Simulation summary

BN (Fmm2, #42) | GW (G0W0@PBE) | calculated E_g 5.06 eV; vs observed: BN (phase not stated): band gap = 5.8 eV (298 K)
Ga6Sb5As (P3m1) | PBE+D3(BJ) | calculated E_g 0.00 eV
CuAu-ordered Al0.5In0.5As (P-4m2, #115), biaxially strained by +2.4% in the (001) plane | rSCAN | calculated E_g 1.11 eV
anatase (TiO2) | r2SCAN | calculated E_g 2.68 eV; vs observed: band gap = 3.3 eV (anatase, powder, UV-vis diffuse reflectance)
HfAuAl (F-43m, #216) | optB88-vdW | calculated E_g 0.68 eV
NbP (I41md, #109), P = 4 GPa | HSE06 (remark: doubtful: the step to a band edge, which was taken from another method's bands, may not hold here) | calculated E_g 0.00 eV; vs observed: NbP (I41md) at ambient pressure: band gap = 0 eV (a metal, no gap)
NaCl-type BaO | GW (G0W0@PBEsol) | calculated E_g 3.37 eV; vs observed: band gap = 4.0 eV (rocksalt)
Ge2SbBiS5 (P3m1, #156) | r2SCAN | calculated E_g 0.65 eV
ordered Ge0.25Si0.75 (P-4m2, #115), biaxially strained by -1% in the (100) plane | PBEsol | calculated E_g 0.18 eV
Al3InN4 (Pm-3m) | LDA | calculated E_g 1.75 eV
YInN2 (P21/m) | HSE06@PBE | calculated E_g 1.58 eV
ZrGeO4 (P-4m2, #115) | GLLB-SC | calculated E_g 2.84 eV